Computed values

## CeNi2Si2 (I4/mmm), (112)-oriented surface
DFT-r2SCAN results
vacuum work function: 3.95 eV

## AsPd72Si23 (P1)
DFT-r2SCAN results
net spin moment: 0.00 Bohr magnetons per atom

## ClHf (R-3m), (0001)-oriented surface
r²SCAN+D4 results
vacuum work function: 3.31 eV

## FTa6Zr6 (Fd-3m), spin polarisation off
DFT-r2SCAN results
heat of formation: -0.33 eV atom⁻¹

## Al4NiY (Cmcm)
DFT-r2SCAN results
heat of formation: -0.58 eV atom⁻¹
measured: formation enthalpy = -327 kJ/mol, or -0.5649 eV/atom (high-temperature direct synthesis calorimetry)

## HfSeSn (P4/nmm), (111)-oriented surface
DFT-r2SCAN results
vacuum work function: 3.92 eV

## La2C2Cl (C2/c)
r²SCAN+rVV10 results
calculated E_gap: 0.00 eV

## AlCaLaO4 (I4mm)
DFT-HSE06 results
net spin moment: 0.00 Bohr magnetons per atom

## CsO6ScSe2 (Pnma)
G0W0 with the Bethe-Salpeter equation (from r²SCAN) results
calculated optical bandgap at the G0W0/BSE level: 5.85 eV
lowest G₀W₀-BSE excitation energy at Q = 0: 5.88 eV
calculated exciton binding energy E_b accounted for in the optical band gap: 1.28 eV
measured: optical gap = 5.2 eV (298 K, UV-vis diffuse reflectance)

## Na6S4Zn (P6_3mc), P-for-S substitution
r²SCAN+rVV10, against HSE06's band edges results
deepest defect transition level, from the nearer of the VBM and CBM: 1.63 eV
donor CTL below the CB minimum: 2.41 eV
depth of the impurity acceptor level above the top of the valence band: 1.64 eV

## CrReTa2 (Fm-3m), spin polarisation off
DFT-r2SCAN results
volume per atom: 15.5 Å^3/atom

## Y3Au3Sb4 (I-43d)
r²SCAN+rVV10 results
volume per atom: 24.0 Å^3/atom
measured: volume = 23.66 Å³/atom (diffraction)

## TlBi3O4Cl2 (Amm2)
r²SCAN+rVV10 results
crystal density: 8.21 g/cc
E_compound − E_competing phases: 0 meV per atom
cohesive energy (E_coh): 3.78 eV atom⁻¹

## B4Nb3 (Immm), (001)-oriented surface
DFT-r2SCAN results
vacuum work function: 3.94 eV
measured: B4Nb3 (Immm): work function = 3.89 eV (298 K)

## Cr3I7Te (P3m1)
DFT-HSE06 results
calculated E_g (direct): 1.65 eV

## InRh2Sn2 (Pmmn), spin polarisation off
DFT-r2SCAN results
crystal density: 9.53 g/cc
cohesive energy (E_coh): 4.36 eV atom⁻¹
density of states at the Fermi energy: 0.419 per eV per atom